First-principles data

We ran r2SCAN on MgCu2-type CeAl₂ and found that its volume is 21 Å³/atom. Experimentally, CeAl2 (Fd-3m) has a volume of 21.74 Å³/atom (diffraction). We ran LAK on Ru2 Si3 (#60) and found that its volume is 14 Å³/atom. Measurements on Ru2 Si3 (Pbcn) find a volume of 13.45 Å³/atom (diffraction). We ran LAK on chalcopyrite CdSnP₂ and found that its volume is 27 Å³/atom. We ran SCAN on hP12-WB₂ (#194) and found that its volume is 9 Å³/atom. In experiments on it, the volume is 8.91 Å³/atom (diffraction). When Cl4 O1 W1 (#79) is calculated with r2SCAN+D4, the volume is 24 Å³/atom. As measured, it has a volume of 23.94 Å³/atom (diffraction). We ran PBE on Nd2 Te3 (#62) and found that its volume is 33 Å³/atom. In the lab, it shows a volume of 31.72 Å³/atom (153 K, diffraction). We ran vdW-DF3-opt2 on C14 Laves phase NbFe₂ and found that its volume is 13 Å³/atom. When monazite-type PbCrO₄ is calculated with r2SCAN, the volume is 15 Å³/atom. Experimentally, it has a volume of 14.67 Å³/atom (diffraction). When L12 FeNi₃ (#221) is calculated with revPBE, the volume is 11 Å³/atom. In experiments on it, the volume is 11.14 Å³/atom (diffraction). We ran r2SCANh on half-Heusler DyNiSb and found that its volume is 21 Å³/atom. In experiments on DyNiSb (F-43m), the volume is 20.92 Å³/atom (diffraction). When Cr1 F3 (#167) is calculated with r2SCAN+D3 (remark: D3 may have made this false), the volume is 12 Å³/atom. When NaNO2 (Imm2) is calculated with AM05, the volume is 14 Å³/atom. Measurements on it find a volume of 13.00 Å³/atom (30 K, diffraction). When Lu1 Pd3 (#221) is calculated with LDA, the volume is 16 Å³/atom. When it is measured, the volume is 16.35 Å³/atom (diffraction). When alpha-PdSn₂ is calculated with PBEsol, the volume is 21 Å³/atom. Experimentally, it has a volume of 21.37 Å³/atom (diffraction). When Cs2 Hg6 S7 (#102) is calculated with r2SCANh, the volume is 28 Å³/atom. In experiments on Cs2 Hg6 S7 (P42nm), the volume is 27.62 Å³/atom (215 K, diffraction). When α-GeSe (Pnma) is calculated with optB86b-vdW, the volume is 23 Å³/atom. Experiment gives GeSe (Pnma) a volume of 22.91 Å³/atom (diffraction). When Pd2ZrSn (Fm-3m) is calculated with PBEsol, the volume is 18 Å³/atom. When O1 Zn1 is calculated with vdW-DF3-opt2, the volume is 12 Å³/atom. In experiments on it, the volume is 11.90 Å³/atom (293 K, diffraction). We ran r2SCAN+rVV10 on B1 KH and found that its volume is 22 Å³/atom. In the lab, it shows a volume of 23.15 Å³/atom (diffraction). We ran r2SCAN on LiGaS2 (Pna21) and found that its volume is 20 Å³/atom. Experimentally, LiGaS2 (Pna21) has a volume of 19.90 Å³/atom (diffraction). We ran B3LYP on Ag1 I3 O9 Pd1 (#2) (remark: it relaxed far from the starting structure) and found that its volume is 18 Å³/atom. Experiment gives it a volume of 15.61 Å³/atom (173 K, diffraction). When As1 Cs3 (#185) is calculated with PBE0, the volume is 49 Å³/atom. Measurements on it find a volume of 46.77 Å³/atom (293 K, diffraction). When Br9 Cs3 Sb2 (#164) is calculated with PBE+D3, the volume is 38 Å³/atom. As measured, it has a volume of 37.80 Å³/atom (diffraction). When Au2 Zr1 (#139) is calculated with PBE, the volume is 19 Å³/atom. We ran r2SCAN+D4 on EuMg2Sb2 (P-3m1) and found that its volume is 29 Å³/atom. Experiment gives it a volume of 29.49 Å³/atom (diffraction). We ran vdW-DF2 on BiPS4 (Ibca) and found that its volume is 27 Å³/atom. Measurements on it find a volume of 24.13 Å³/atom (diffraction). When tetragonal scheelite BiVO₄ is calculated with optB86b-vdW, the volume is 13 Å³/atom. When BiVO4 (Pbcn) is measured, the volume is 13.51 Å³/atom (diffraction). We ran AM05 on Hg1 In2 S4 (#227) and found that its volume is 23 Å³/atom. Experimentally, Hg1 In2 S4 (Fd-3m) has a volume of 22.57 Å³/atom (diffraction). We ran PBEsol on vacancy-ordered double perovskite Rb₂TeBr₆ and found that its volume is 34 Å³/atom. When Ga2 S4 Sr1 (#70) is calculated with vdW-DF-cx, the volume is 23 Å³/atom. We ran HSE06+D3 on HfAu (P4/nmm) and found that its volume is 19 Å³/atom. When zircon-type NdVO₄ is calculated with PBEsol, the volume is 14 Å³/atom. In experiments on NdVO4 (I41/amd), the volume is 14.39 Å³/atom (diffraction).